Q: What does PET-MAD-S 1.6 (machine-learned potential) give for BeZn₄S₄Te [R3m, No. 160]?
A: The GH is 33.75 GPa, the Young's modulus (Voigt–Reuss–Hill average) is 87.31 GPa, the single-crystal elastic constant C11 is 114.1 GPa, the single-crystal elastic constant C12 is 50.79 GPa, the single-crystal elastic constant C13 is 40.60 GPa and the single-crystal elastic constant C33 is 143.8 GPa.

Task: estimate the PET-MAD-S 1.6 (machine-learned potential) result for In₅Al₃P₈ [R3m, No. 160].
Answer: GH 35.64 GPa, Young's modulus (Voigt–Reuss–Hill average) 91.41 GPa, single-crystal elastic constant C11 124.2 GPa, single-crystal elastic constant C12 47.21 GPa, single-crystal elastic constant C13 37.00 GPa and single-crystal elastic constant C33 139.3 GPa

Task: estimate the GGA-PBEsol result for CO₂ [Pna2₁, No. 33].
Answer: GH 131.6 GPa, Young's modulus (Voigt–Reuss–Hill average) 299.4 GPa, Poisson's ratio νH in the Hill approximation 0.138, longitudinal wave velocity of the polycrystalline aggregate 9.878 km s⁻¹ and isotropic aggregate VS 6.404 km s⁻¹
In experiments on CO2 (Pa-3), the Poisson's ratio is 0.26 (80 K), the longitudinal speed of sound is 2.9 km/s (80 K, sound velocity measurement by Yamashita and Kato) and the transverse speed of sound is 1.65 km/s (80 K, sound velocity measurement by Yamashita and Kato). In experiments on CO2 (solid, Pa-3), the Young's modulus is 13.12 GPa (80 K).

Task: estimate the MACE-MPA-0 (machine-learned potential) result for MgZnCdBeSe₄ [I-4, No. 82].
Answer: GH 23.78 GPa, Young's modulus (Voigt–Reuss–Hill average) 62.21 GPa, single-crystal elastic constant C11 76.90 GPa, single-crystal elastic constant C12 43.83 GPa, single-crystal elastic constant C13 43.97 GPa and single-crystal elastic constant C33 69.61 GPa